HfO2, sheet
functional: PET-MAD-S 1.6 (machine-learned potential)
remark: without LO-TO splitting
highest phonon wavenumber at q = 0 (without LO–TO splitting): 564 cm⁻¹

Al1 Ga1 P2 (space group P4̄m2), -2.25% uniaxial strain along [110], other dimensions held
functional: PET-OMAD-S (machine-learned potential)
remark: without LO-TO splitting
highest phonon wavenumber at q = 0 (without LO–TO splitting): 439 cm⁻¹

O6 Pb1 Ru2 Sr1 (space group I4̄2m)
functional: MACE-MPA-0 (machine-learned potential)
remark: without LO-TO splitting
highest phonon wavenumber at q = 0 (without LO–TO splitting): 557 cm⁻¹

Nb1 Se4 W1 (space group P6̄m2), -3.6% biaxial strain in the (0001) plane
functional: LDA
remark: without LO-TO splitting
highest phonon wavenumber at q = 0 (without LO–TO splitting): 326 cm⁻¹

Cr1 Si2 (space group Fm3̄m)
functional: WC
remark: without LO-TO splitting
highest phonon wavenumber at q = 0 (without LO–TO splitting): 321 cm⁻¹
observed: Cr1 Si2 (P6222): highest zone-centre phonon 456 cm⁻¹ (the highest Raman-active mode, at 295 K, by Raman spectroscopy, on a single crystal)

B1 Ga1 In3 N5 (space group R3m)
functional: PET-OMat-S (machine-learned potential)
remark: without LO-TO splitting
highest phonon wavenumber at q = 0 (without LO–TO splitting): 1150 cm⁻¹

Pt2BeSi (space group Fm-3m)
functional: PBEsol
remark: without LO-TO splitting
highest phonon wavenumber at q = 0 (without LO–TO splitting): 311 cm⁻¹

TaMoS4 (space group P-6m2)
functional: PBE+D3(BJ)
remark: without LO-TO splitting
highest phonon wavenumber at q = 0 (without LO–TO splitting): 448 cm⁻¹